First-principles data

Crystal  Symmetry  Case  Method  Remark  Result  measured
CuMnV2Se7  C2  -  vdW-DF-C09  doubtful: it includes the strain energy of another functional's geometry  E_form -0.24 eV atom⁻¹  -
Al₂PSb  R3m, No. 160  at 2 gigapascals  PBEsol  without LO-TO splitting  highest optical phonon frequency at Γ 428 cm⁻¹  -
strontium magnesium copper arsenide SrMgCuAs₂  P3m1, No. 156  -  MACE-MPA-0 (machine-learned potential)  -  Hill shear modulus 25.66 GPa; aggregate Young's modulus Y (VRH) 65.54 GPa; C11 80.27 GPa; C12 32.06 GPa; C13 32.53 GPa; C33 86.05 GPa  -
M'-yttrium orthotantalate  P2/c, No. 13  uniaxially strained by +1% along [010]  PET-OMAD-S (machine-learned potential)  -  average volume per atom 12.2 A^3/atom  unstrained YTaO4 (P2/c): volume 12.25 Å³/atom (diffraction)